First-principles data

DFT-PBEsol gives PtAgCuAl [P4₂/mmc] a bulk modulus of 171 GPa.
SevenNet-0 (machine-learned potential) predicts that Ag₂PbS₃ [Cmc2₁] (fixed Ag₂GeS₃ cell) (remark: doubtful: this method may have relaxed the cell to another structure than the given one; without LO-TO splitting) has a highest zone-center phonon of 242 cm-1.
DFT-PBEsol predicts that LiTaSe₂ [P-6m2] has a hole mass (harmonic mean over directions) of 0.905 m_e, an elastic constant C11 of 164.2 GPa, an elastic constant C12 of 36.33 GPa, an elastic constant C13 of 34.53 GPa and an elastic constant C33 of 130.0 GPa.
DFT-PBEsol predicts that Zn7S2Te5 [R3m] has a hole mass (harmonic mean over directions) of 0.213 m_e, a shear modulus (Hill average) of 25.47 GPa, a Young's modulus (Hill average) of 66.20 GPa, an elastic constant C11 of 93.33 GPa and an elastic constant C12 of 36.98 GPa.
DFT-PBEsol predicts that YLuPAsO8 [I-4m2] (on the lattice of YLuVAsO8) has a static dielectric constant of 11.4.
HSEsol gives Ga4NSb3 [Pmm2] (remark: without LO-TO splitting) a highest zone-center phonon of 567 cm-1.
PET-MAD-S 1.6 (machine-learned potential) predicts that CuSnP₂ [I-42d] has a formation energy of -0.02 eV/atom.
DFT (LDA) predicts that LaAuAl [C2/m] has a density of states within about 0.2 eV of the Fermi level of 0.634 states/eV per atom.
MACE-MPA-0 (machine-learned potential) predicts that WRuIr₂ [I4/mmm] has a formation energy of -0.23 eV/atom.
DFT-r2SCAN gives rhombohedral lanthanum aluminate (-4.5% equibiaxial strain in (0001)) a strain normal to the (0001) plane of 2.217 %.
BEEF-vdW gives chalcopyrite zinc silicon nitride an elastic Debye temperature of 752.7 K.
PET-OMat-S (machine-learned potential) predicts that Ti₂Sn [P6₃/mmc] (-1.5% equibiaxial strain in (0001)) has a volume of 17.9 Å³/atom. In the lab, unstrained Ti2Sn (P63/mmc) shows a volume of 17.81 Å³/atom (diffraction).